Simulation summary

## B20 NiSi, neutral N at an interstitial site, supercell of 32 atoms, under nickel-rich conditions
PBE results
remark: doubtful: it includes the strain energy of another functional's geometry
formation enthalpy: 2.03 eV

## rhombohedral CsGeCl3 (space group R3m), (11-20) surface, 3.9 Å film
PBE results
valence band maximum below the vacuum level: 5.88 eV

## orthorhombic AlSb (space group Cmcm, no. 63), neutral Al vacancy, 32-atom supercell
PBEsol results
average outward relaxation of the first-neighbor shell around the defect: -0.019 Å
maximum host-atom displacement: 0.140 Å

## trigonal IrCo$_{2}$ (11-20) surface (space group P-3m1, no. 164), 5.3 Å thick film
r2SCAN results
work function Φ: 4.67 eV

## W2Si3C5 (space group R3m), In substituting for Si (site 2 of 3), 1 in 12
PET-OMat-S (machine-learned potential) results
substitution energy E$_{sub}$: 3.12 eV

## orthorhombic PtNiGe$_{2}$ (010) surface (space group Pmn2$_{1}$, no. 31), 11.2 Å thick film
RPBE results
electronic DOS in a window of about ±0.2 eV centered on the Fermi energy: 0.371 states/eV per atom

## Al3InAsSb3 (space group R3m), (11-20) surface, 8.7 Å film
HSEsol results
electron affinity χ: 4.13 eV

## rock-salt RbH (110) surface (space group Fm-3m, no. 225), 8.4 Å thick film
PBE+D3(BJ) results
electron affinity χ: 0.93 eV

## orthorhombic TiTa$_{2}$Si$_{6}$ (space group C222, no. 21)
PBE results
heat of formation: -0.52 eV atom⁻¹

## PdNiGe2 (space group Pmn21)
PBEsol results
mean atomic volume: 14.6 Å³ per atom

## SnO (space group Pmn21), N substituting for O, 1 in 16
revPBE+D3 results
calculated largest energy gap near the Fermi level: 1.103 eV
calculated HOMO-LUMO gap: 0.000 eV
experiment: undoped SnO (P4/nmm): band gap 0.7 eV

## Au$_{3}$CuIn$_{2}$, film with its surfaces parallel to the (110) planes, thickness ≈ 8 Å, Sn substituted for the outermost In
LDA results
electronic DOS in a window of about ±0.2 eV centered on the Fermi energy: 0.421 states/eV per atom

## monoclinic ordered W$_{0.5}$Mo$_{0.5}$O$_{2}$ (space group Cm, no. 8)
PBE results
remark: doubtful: it includes the strain energy of another functional's geometry
heat of formation: -1.92 eV atom⁻¹

## rhombohedral LaCuNCl (11-20) surface (space group R3m, no. 160), 8.0 Å thick film
PBE results
mean nearest-neighbour (NN) spacing: 2.013 Å
slab thickness d between the centres of the outermost atoms: 6.452 Å

## orthorhombic HfPdSi (010) surface (space group Pnma, no. 62), 3.9 Å thick film
PBEsol results
mean nearest-neighbour (NN) spacing: 2.542 Å
slab thickness d between the centres of the outermost atoms: 2.512 Å
minimum interatomic distance: 2.478 Å

## Al3P2As (space group C222), neutral Al interstitial, 24-atom cell, from the pure elements
PBEsol results
formation enthalpy: 3.16 eV

## orthorhombic Cs$_{2}$SiAs$_{2}$ (space group Ibam, no. 72), neutral Li at an interstitial site, relative to the pure elements, supercell of 30 atoms
LDA results
remark: doubtful: it includes the strain energy of another functional's geometry
formation enthalpy: 0.64 eV

## orthorhombic Nb$_{2}$W$_{3}$ (space group Fmmm, no. 69)
PET-MAD-S 1.6 (machine-learned potential) results
VRH shear modulus G: 81.86 GPa
E$_{VRH}$: 213.7 GPa
Hill-averaged Poisson ratio: 0.305
longitudinal wave velocity of the polycrystalline aggregate: 4.468 km/s
polycrystalline transverse sound velocity: 2.365 km/s
Debye temperature from elastic wave velocities: 307.7 K

## monoclinic ordered In$_{0.5}$Ga$_{0.25}$Al$_{0.25}$Sb$_{0.75}$As$_{0.25}$ (space group Cm, no. 8)
PET-OMAD-S (machine-learned potential) results
VRH shear modulus G: 23.97 GPa
E$_{VRH}$: 61.79 GPa
ω$_{max}$(Γ) of the simulation cell: 308.7 cm-1
mixing energy relative to In$_{2}$GaAlSb$_{4}$ and In$_{2}$GaAlAs$_{4}$ in the Cm structure: 2.992 meV atom⁻¹

## HfWN2 (space group P-6m2), (11-20) surface, 5.8 Å film
PBE results
calculated bandgap: 0.00 eV

## CaCdI4 (space group P2/m), sheet, 2 layers
PBE+D3(BJ) results
electron affinity χ: 4.09 eV

## monoclinic ordered Zr$_{0.5}$Ti$_{0.5}$O$_{2}$ (001) surface (space group P2$_{1}$, no. 4), 5.1 Å thick film
r2SCAN+rVV10 results
calculated lowest direct band-gap energy E$_{dir}$: 3.156 eV
experiment: bulk Zr0.5Ti0.5O2 (alloy, Pbcn): band gap 3.65 eV (diffuse reflectance at room temperature)

## trigonal ordered Ga$_{0.5}$Al$_{0.5}$N (space group P3m1, no. 156), neutral native Ga interstitial, 36-atom supercell
PBE results
maximum host-atom displacement: 1.115 Å

## orthorhombic W$_{2}$MoSi$_{6}$ (space group Fmmm, no. 69), substitutional Nb on the W site, 1 in every 6 substituted
LDA results
electronic DOS in a window of about ±0.4 eV centered on the Fermi energy: 0.178 states/eV per atom